Simulation summary

* Cu₂BeSiTeSe₃ (Pc): DFT-HSE06 theoretical direct gap Eg^dir 2.55 eV, theoretical density 5.19 g/cm³
* InGaN₂ (P-4m2): DFT-HSE06 theoretical direct gap Eg^dir 1.03 eV, theoretical band-gap energy (incl. SOC) 1.03 eV, theoretical density 6.63 g/cm³, formation energy with respect to competing phases 96 meV/atom [observed: In0.5Ga0.5N (alloy, wurtzite, P63mc): band gap = 1.75 eV (film, 295 K, optical absorption)]
* CsBiTe₂ (R-3m): DFT-HSE06 theoretical direct gap Eg^dir 1.85 eV, theoretical band-gap energy (incl. SOC) 0.79 eV
* Cd3Zn2TeSe4 (Imm2): DFT-HSE06 theoretical direct gap Eg^dir 1.28 eV
* Li₂CoN (C2/m): DFT-HSE06 theoretical direct gap Eg^dir 0.83 eV
* ThHf₂O₆ (P2₁/c): DFT-HSE06 theoretical direct gap Eg^dir 5.76 eV, theoretical density 9.94 g/cm³, formation energy with respect to competing phases 101 meV/atom
* GeV2O7 (P-421m): DFT-HSE06 theoretical direct gap Eg^dir 4.81 eV, theoretical band-gap energy (incl. SOC) 4.77 eV
* magnesite (MgCO3) (R-3c): DFT-HSE06 theoretical direct gap Eg^dir 7.67 eV
* Zn₃MoN₄ (Pbca): DFT-HSE06 theoretical direct gap Eg^dir 3.30 eV, theoretical band-gap energy (incl. SOC) 3.09 eV
* Li₂CaMgGa₂N₄ (Pc): HSEsol theoretical direct gap Eg^dir 3.40 eV, theoretical density 4.24 g/cm³, formation energy with respect to competing phases 42 meV/atom
* AlSbTeO₆ (P312): DFT-HSE06 theoretical direct gap Eg^dir 2.99 eV
* In₄AsP₃ (I-42m): DFT-HSE06 theoretical direct gap Eg^dir 1.16 eV, theoretical band-gap energy (incl. SOC) 1.10 eV